When the In2ZnPd3(101) surface (P4/mmm, #123) (film thickness 12.0 Å) is calculated with r2SCAN+SOC, the work function φ is 4.30 eV.

When a 2D sheet of SnTiHfS6 (Cm, #8) (2-layer) is calculated with r2SCAN+D3(BJ) (remark: doubtful), the IP is 6.75 eV.

When the PdNbSi(110) surface (Pnma, #62) (film thickness 6.5 Å) is calculated with HSE06 hybrid DFT, the work function φ is 4.16 eV.

We ran r2SCAN meta-GGA on Al5CoIr4 (P4/mmm, #123) and found that its volume per atom is 13.0 Å3/atom.

We ran r2SCAN+SOC on neutral Ga_Sb (site 2 of 7) in AlGa6Sb7 (P1, #1) (28-atom simulation cell, with respect to the elemental phases) (remark: doubtful: it includes the strain energy of another functional's geometry) and found that its ΔE_f is 1.45 eV.

When YLa2Mg (P4mm, #99) is calculated with DFT (PBEsol) (remark: without LO-TO splitting), the highest phonon wavenumber at q = 0 (without LO–TO splitting) is 204 cm^-1.

When the silver aluminium oxide(110) surface (I-42d, #122) (film thickness 7.0 Å) is calculated with TASK, the CBM depth below vacuum is 3.09 eV.

When bulk NbS2 (P63/mmc) is measured, the band gap is 0 eV (a metal, no gap). When a 2D sheet of niobium(IV) sulfide (R3m, #160) (4-layer) is calculated with HISS, the calculated E_gap is 0.00 eV.

When the AlCoHf(10-10) surface (P-62m, #189) (film thickness 11.8 Å) is calculated with SCAN+rVV10, the work function φ is 4.16 eV.

We ran DFT-LDA on neutral Vac_Sn (site 4 of 8) in Sn8Ge7Si (P3m1, #156) (48-atom simulation cell, with respect to the elemental phases) (remark: doubtful: it includes the strain energy of another functional's geometry) and found that its ΔE_f is 1.71 eV.

We ran DFT-LDA on AlInScY (F-43m, #216) (remark: doubtful: it includes the strain energy of another functional's geometry) and found that its formation energy is -0.46 eV per atom.

When neutral Nb_Ta in NbTa3K4O12 (Im-3m, #229) (40-site supercell) is calculated with DD-r2SCANH, the calculated largest E_g near the Fermi energy is 3.799 eV and the calculated energy separation between the highest filled and lowest empty states is 3.799 eV.

When AlIn3P2Sb2 (Amm2, #38) is calculated with DFT (PBEsol), the calculated energy separation between the highest filled and lowest empty states is 0.036 eV.

We ran DFT (PBEsol) on Sb_Ge (8-fold site) in hafnium digermanide (C2/c, #15) (site fraction 1/20) and found that its substitution energy E_sub is 0.74 eV.

When neutral Vac_Ag (10-fold site) in AlZn2Ag4 (Cmmm, #65) (28-atom simulation cell, with respect to the elemental phases) is calculated with r2SCAN meta-GGA, the ΔE_f is 0.71 eV.

When the (010) surface of Zr5NbC6 (C2/m) (9.8 Å film) is calculated with HSE06 hybrid DFT, the calculated E_gap is 0.00 eV.

When W2TaHfSi4C8 (Cm, #8) is calculated with DFT (PBEsol), the average distance d_avg from Hf to the 4 nearest atoms is 2.120 Å and the average distance d_avg from Ta to the 4 nearest atoms is 2.056 Å.

When Sn substituting for Sb in Y2Pd6Sb3 (P31m) (1 in 9) is calculated with TM (remark: doubtful: it includes the strain energy of another functional's geometry), the substitution energy E_sub is 0.12 eV.

We ran r2SCAN meta-GGA on neutral Ga_C (site 2 of 2) in Ga2Ti5C3 (R-3m, #166) (40-site supercell) and found that its mean outward relaxation of the nearest neighbours around the defect is 0.198 Å and its greatest distance moved by any host atom is 0.252 Å.

When Zn6Ti2Sc (P6/mmm, #191) is calculated with HSE06 hybrid DFT (remark: doubtful: it includes the strain energy of another functional's geometry), the formation energy is -0.21 eV per atom.

We ran r2SCAN+D3(BJ) on neutral Vac_Hf (site 4 of 4) in PtHf4Se6Te4 (P3m1, #156) (45-site supercell) and found that its mean outward relaxation of the nearest neighbours around the defect is 0.415 Å and its greatest distance moved by any host atom is 0.928 Å.

When the Al2PdZr2(100) surface (P4/mbm, #127) (film thickness 16.2 Å) is calculated with r2SCAN meta-GGA, the density of states N(E) averaged over approximately E_F ± 0.2 eV is 0.484 states/eV per atom.

When a neutral Si vacancy in CaFeNiSi2 (I-4m2) (45-atom cell, from the pure elements) is calculated with DFT (PBEsol), the ΔE_f is 3.39 eV.

When FeCoPt2 (Cm) is calculated with DFT (PBEsol), the density of states N(E) averaged over approximately E_F ± 0.4 eV is 0.981 states/eV per atom, the DOS spin polarization near E_F is -45.01 % and the largest atomic spin magnetic moment is 2.922 μB.

We ran r2SCAN meta-GGA on Ti3V2Al (Cmmm) (remark: doubtful: the cell and its end members may not have kept one structure) and found that its mixing energy relative to V5Al and Ti5Al in the Cmmm structure is 64.44 meV per atom.

We ran rev-vdW-DF2 on neutral Te_i in TaZr3Se7Te (Cm, #8) (36-site supercell) and found that its density of states N(E) averaged over approximately E_F ± 0.4 eV is 0.299 states/eV per atom.

We ran DFT (PBEsol) on neutral Vac_Al in AlZr3O (Cmcm, #63) (30-atom simulation cell, with respect to the elemental phases) and found that its ΔE_f is 2.74 eV.

We ran DFT (PBEsol) on the ZnRhMg(001) surface (I4/mmm, #139) (film thickness 13.6 Å) (remark: doubtful) and found that its density of states N(E) averaged over approximately E_F ± 0.2 eV is 0.477 states/eV per atom.

When the FeRuSi(100) surface (Cmcm, #63) (film thickness 7.6 Å) is calculated with rVV10+SOC, the calculated E_gap is 0.00 eV.

When Ni2SeS3 (P-3m1, #164) is calculated with rVV10, the formation energy is -0.35 eV per atom.

When the Cu2Nb(11-20) surface (P6/mmm, #191) (film thickness 6.4 Å) is calculated with mBEEF, the density of states N(E) averaged over approximately E_F ± 0.2 eV is 0.786 states/eV per atom.

When Ni_Co in CoTa2 (I4/mcm, #140) (site fraction 1/8) is calculated with DFT-LDA, the density of states N(E) averaged over approximately E_F ± 0.4 eV is 0.925 states/eV per atom.